| Crystal | Space group | measured | Functional | Formation energy [eV per atom] |
|---|---|---|---|---|
| Sn2Mn | I4/mcm | formation enthalpy -0.0947 eV/atom (tetragonal, 298 K) | PBE+D3 | -0.05 |
| CuMg2 | Fddd | formation enthalpy -26.4 kJ/mol (powder, solution calorimetry in liquid tin) | revPBE | -0.11 |
| Mg3SrSiN4 | I41/a | - | LAK | -1.10 |
| cubic SiAs2 | - | SiAs2 (Pbam): formation enthalpy -11.1 kJ/mol (298 K, direct synthesis drop calorimetry) | revTPSS | -0.03 |
| Heusler SnNbNi2 | - | - | r2SCAN0 | -0.21 |
| Ni2TiSn | Fm-3m | formation enthalpy -187 kJ/mol (298 K, direct reaction calorimetry) | revPBE | -0.41 |
| α-ZrSi | Pnma | formation enthalpy -35.3 kcal/mol (B27, 298 K) | revPBE | -0.92 |
| hexagonal GaInO3 | P63/mmc | - | revPBE+D3 | -1.70 |